First-principles data

[r²SCAN] KMgS2O8 [P-1]: distance to the valence top of the other spin = 0.18 eV
[r²SCAN] BiNi2Sc5 [I4/mcm] (remark: metallic, and in good metals electrons carry most of the heat): bulk over shear modulus = 3.47, longitudinal sound speed = 3.74 km/s, transverse sound speed = 1.71 km/s, mean sound speed = 1.92 km/s, Debye temperature = 208 K, minimum lattice thermal conductivity = 0.53 W/(m K)
[r2SCAN+rVV10] GaBa2SiP [P2_1/m]: elastic constant (C11) = 43.7 GPa, elastic constant (C12) = 15.4 GPa, elastic constant (C13) = 26.2 GPa, elastic constant (C22) = 88.5 GPa, elastic constant (C23) = 19.8 GPa, elastic constant (C33) = 58.5 GPa
[r2SCAN+rVV10] Bi4In2YBa2 [C2/m]: permittivity at 633 nm (ε1) = 10, permittivity at 633 nm (ε2) = 14
[r²SCAN] Au8Si [I4/mmm]: plasma frequency = 6.30 eV, rms Fermi velocity = 9.06 ×10⁵ m/s, resistivity times mean free path = 11.6 ×10⁻¹⁶ Ω m², lowest plasma frequency = 6.10 eV, highest plasma frequency = 6.68 eV, resistivity times mean free path along best axis = 10.1 ×10⁻¹⁶ Ω m²
[r²SCAN] GaCr6Si [Pm-3]: mean Bader charge (Cr) = 0.28 e, mean Bader charge (Ga) = -0.70 e, mean Bader charge (Si) = -1.00 e
[r2SCAN+U] Fe4OF7 [Cm]: magnetisation = 0.081 T
[r²SCAN] Cr2BiAgO8 [P-3m1]: mean Bader basin volume (Ag) = 18.0 Å³, mean Bader basin volume (Bi) = 18.2 Å³, mean Bader basin volume (Cr) = 7.2 Å³, mean Bader basin volume (O) = 16.6 Å³
[r2SCAN+rVV10] C26H28CdN4O8 [P-1]: volume = 9 Å³/atom
[r²SCAN] Au3Ca4Si [Pmm2]: plasma frequency = 3.34 eV, rms Fermi velocity = 4.52 ×10⁵ m/s, resistivity times mean free path = 21.6 ×10⁻¹⁶ Ω m², lowest plasma frequency = 2.48 eV, highest plasma frequency = 4.06 eV, resistivity times mean free path along best axis = 14.2 ×10⁻¹⁶ Ω m²
[r2SCAN+U] Sr2MnO6H6 [P2_1/c]: mean spins with what they induce (Mn) = 5 μB
[r²SCAN] AgNa3Cl4 [I4/mmm]: bulk modulus = 32 GPa
[r2SCAN+rVV10] Nb4OTe9I4 [C2/c]: electron effective mass = 3.70 m_e
[r²SCAN] ZrBe13 [Fm-3c]: formation energy = -0.2 eV/atom
[r2SCAN+rVV10 shifted to the HSE06 gap] C32H16Cl2GeN8 [P-1]: refractive index at 589 nm (at 53° from c) = 0.21, refractive index at 589 nm (at 32° from b) = 0.48, refractive index at 589 nm (at 33° from a) = 1.63
[r²SCAN] Zn3LiRb4F12 [Im-3m]: theoretical whole band gap of the insulating spin = 6.22 eV
[r²SCAN] Al2Ca3N4 [Pnnm]: volume = 14 Å³/atom [observed: Al2Ca3N4 (C2/c): volume 13.42 Å³/atom (293 K, diffraction)]
[r2SCAN+rVV10] C7H11NO4 [P2_1]: distance to the next valence band = 0.00 eV
[r²SCAN] NbPbS2 [P6_3/mmc] (remark: metallic, and in good metals electrons carry most of the heat): bulk over shear modulus = 2.79, longitudinal sound speed = 4.04 km/s, transverse sound speed = 1.99 km/s, mean sound speed = 2.23 km/s, Debye temperature = 237 K, minimum lattice thermal conductivity = 0.57 W/(m K)
[r2SCAN+rVV10] C12H7LaN2O7 [Cc]: mean Bader basin volume (La) = 18.6 Å³, mean Bader basin volume (C) = 8.5 Å³, mean Bader basin volume (O) = 16.5 Å³, mean Bader basin volume (N) = 12.2 Å³, mean Bader basin volume (H) = 4.3 Å³
[r²SCAN] Ba2CaIrO6 [Fm-3m]: bulk over shear modulus = 1.81, longitudinal sound speed = 5.57 km/s, transverse sound speed = 3.14 km/s, mean sound speed = 3.49 km/s, Debye temperature = 425 K, minimum lattice thermal conductivity = 1.1 W/(m K)
[r²SCAN] SnRu5Nb2B2 [P4/mbm]: nearest neighbours (Ru–B) = 2.16 Å, nearest neighbours (Ru–Sn) = 2.66 Å, nearest neighbours (Nb–B) = 2.69 Å
[r²SCAN] Al7Au16Zr6 [Fm-3m]: volume = 18 Å³/atom
[r²SCAN] Ni8LaP5 [Pmmn]: mean Bader basin volume (La) = 19.8 Å³, mean Bader basin volume (Ni) = 10.5 Å³, mean Bader basin volume (P) = 14.5 Å³
[r²SCAN] HgRuF6 [P-1]: Curie temperature = 7.0 K, mean field temperature = 10 K, Curie Weiss temperature = 10 K, magnon bandwidth = 4.9 meV, spin wave stiffness = 11 meV Å², exchange stiffness = 0.08 pJ/m
[r2SCAN+rVV10] YLa3Se4 [Cmmm]: formation energy = -2.2 eV/atom
[r²SCAN] SrAu2Sn [P63/mmc]: formation energy = -0.6 eV/atom
[r2SCAN+rVV10] SrLiCsBr4 [P2_1/m]: electron mass (along b) = 0.35 m_e, electron mass (at 2° from c) = 0.36 m_e, electron mass (at 2° from the normal to the bc plane) = 0.43 m_e
[r2SCAN+rVV10] ZrCu2Ba2Se5 [C2/m]: hole mass (along b) = 0.38 m_e, hole mass (at 9° from c) = 0.96 m_e, hole mass (at 9° from the normal to the bc plane) = 1.1 m_e
[HSE] SnPbAg2Cl6 [R3]: theoretical least direct gap = 4.27 eV, theoretical band gap with spin-orbit coupling = 3.61 eV, theoretical least direct gap with spin-orbit coupling = 3.65 eV
[r2SCAN+rVV10] Mn3VTe8 [R-3m] (remark: metallic, and in good metals electrons carry most of the heat): bulk over shear modulus = 2.30, longitudinal sound speed = 2.81 km/s, transverse sound speed = 1.47 km/s, mean sound speed = 1.65 km/s, Debye temperature = 164 K, minimum lattice thermal conductivity = 0.36 W/(m K)
[r²SCAN] Bi2InPd7 [I4/mmm]: elastic constant (C11) = 151 GPa, elastic constant (C12) = 115 GPa, elastic constant (C13) = 109 GPa, elastic constant (C33) = 171 GPa, elastic constant (C44) = 51.6 GPa, elastic constant (C66) = 62.6 GPa